formula	space group	case	experiment	method	remark	result
Mn2SeTe	P-6m2	-3.6% uniaxial strain along [0001]	-	DFT-PBEsol	doubtful	density of states within about 0.2 eV of the Fermi energy 0.320 states/eV per atom
TiS₂ (titanium sulfide)	P6₃mc, hexagonal	-	-	PBE+D3(BJ)	-	density of states within about 0.2 eV of the Fermi energy 0.179 states/eV per atom
NiGaAs (nickel gallium arsenide)	F4̄3m, cubic	at the lattice parameters of NiSiAs	-	DFT (LDA)	-	density of states within about 0.2 eV of the Fermi energy 0.313 states/eV per atom; avg. Fermi velocity vF 7.159 10⁵ m/s; maximum spin magnetic moment on a single atom 0.000 μB
Ta₂Si (tantalum silicide)	I4/mcm, tetragonal	-	-	DFT-PBEsol	-	density of states within about 0.2 eV of the Fermi energy 0.557 states/eV per atom; Drude plasma energy ħω_p averaged over directions 3.367 eV; bare in-plane plasma frequency ωp,ab 3.102 eV; free-carrier plasma energy in the c direction 3.842 eV; directionally averaged resistivity–mean free path product 18.26 10⁻¹⁶ Ω m²; resistivity–mean free path product in the basal plane 19.43 10⁻¹⁶ Ω m²
intermetallic Nb₆PtAl	Pm3̄, cubic	at the lattice parameters of Mo₆PtAl	-	DFT-PBE	doubtful	density of states within about 0.2 eV of the Fermi energy 1.389 states/eV per atom
HfTi₄N₅ (hafnium titanium nitride)	I4/m, tetragonal	(100)-plane biaxial strain: -3%	-	WC	-	density of states within about 0.2 eV of the Fermi energy 0.417 states/eV per atom
TaNbN2	P-6m2	-	-	DFT (LDA)	doubtful	density of states within about 0.2 eV of the Fermi energy 0.077 states/eV per atom
GaGe₂InTe₅	P3m1, trigonal	(0001)-plane biaxial strain: +0.75%	-	DFT (LDA)	doubtful	density of states within about 0.2 eV of the Fermi energy 0.331 states/eV per atom
PtIn2	Fm-3m	-1% biaxial strain in the (001) plane	-	DFT-PBEsol	-	density of states within about 0.2 eV of the Fermi energy 0.378 states/eV per atom; avg. Fermi velocity vF 11.38 10⁵ m/s; strain energy 1.649 meV atom⁻¹; average of the two in-plane principal stresses (tension taken as positive) -1.252 GPa
ZrNiSi₂ (zirconium nickel silicide)	Pmn2₁, orthorhombic	-	-	DFT (LDA)	-	density of states within about 0.2 eV of the Fermi energy 0.275 states/eV per atom
intermetallic MnAg₃	Pmm2, orthorhombic	-	-	DFT-PBEsol	-	density of states within about 0.2 eV of the Fermi energy 0.488 states/eV per atom; spin polarization around the Fermi energy -40.45 %; maximum spin magnetic moment on a single atom 3.693 μB
Cu₃PSb	Pmm2, orthorhombic	at the lattice parameters of Cu₃PAs	-	DFT-PBE	-	density of states within about 0.2 eV of the Fermi energy 0.474 states/eV per atom
L10 FePt	P4/mmm	-	ordered moment = 2.8 μB (for Fe, by neutron diffraction, on a bulk sample)	SCAN	-	density of states within about 0.2 eV of the Fermi energy 0.578 states/eV per atom; avg. Fermi velocity vF 5.696 10⁵ m/s; spin polarization around the Fermi energy -51.97 %; maximum spin magnetic moment on a single atom 3.218 μB
CuOSSr	Pm, monoclinic	uniaxially strained by -3% along [100]	-	RPBE	-	density of states within about 0.2 eV of the Fermi energy 0.364 states/eV per atom
AuGaSSe	-	two-dimensional structure	-	PW91	-	density of states within about 0.2 eV of the Fermi energy 0.636 states/eV per atom
CsCl-type RuV	-	(001)-plane biaxial strain: +2%	-	DFT (LDA)	-	density of states within about 0.2 eV of the Fermi energy 1.551 states/eV per atom; avg. Fermi velocity vF 3.058 10⁵ m/s; strain energy 9.811 meV atom⁻¹; average of the two in-plane principal stresses (tension taken as positive) 5.663 GPa